Calculated properties

We ran HSE03 on BaGe4O9 (space group P321) (+1.6% biaxial strain in the (11-20) plane, other dimensions held) and found that its calculated band-gap energy is 4.74 eV.

When Co6Li2CdSi3 (space group Cmmm) (on the lattice of Co6Zn2CdSi3) is calculated with EV93, the calculated band-gap energy is 0.00 eV.

We ran HSE06 on tetragonal ordered InP0.5Sb0.5 (space group P-4m2) (at 4.5 GPa) and found that its calculated band-gap energy is 0.00 eV.

When Mn5Fe2Ni7 (space group P4/mmm) (+2.4% biaxial strain in the (001) plane) is calculated with r2SCAN, the calculated band-gap energy is 0.00 eV.

We ran rSCAN on rhombohedral B2S4Sr (space group R-3) (+1% biaxial strain in the (0001) plane) and found that its calculated band-gap energy is 3.35 eV.

Experiment gives unstrained CdSnP2 (I-42d) a band gap of 1.17 eV. We ran B3PW91 on chalcopyrite cadmium tin diphosphide (space group I-42d) (+1% biaxial strain in the (100) plane) and found that its calculated band-gap energy is 1.44 eV.

When Sc3In3SnSe8 (space group R-3m) is calculated with optB88-vdW, the calculated band-gap energy is 0.00 eV.

When rhombohedral AlO6ScTi2 (space group R3) is calculated with PBEsol+DMFT, the calculated band-gap energy is 0.00 eV.

We ran M06-SX on C6H5NO2 (space group P-1) (at 2 GPa) and found that its calculated band-gap energy is 4.65 eV.

We ran ωB97X on monoclinic C4H7BrINSe2 (space group Cc) (on the lattice of C4H7BrINS2) and found that its calculated band-gap energy is 7.97 eV.

We ran HISS on Rh2RuAl4 (space group R3m) (-1% biaxial strain in the (0001) plane) and found that its calculated band-gap energy is 0.00 eV.

When tetragonal N4SiY2Zn (space group I-42m) is calculated with vdW-DF, the calculated band-gap energy is 0.75 eV.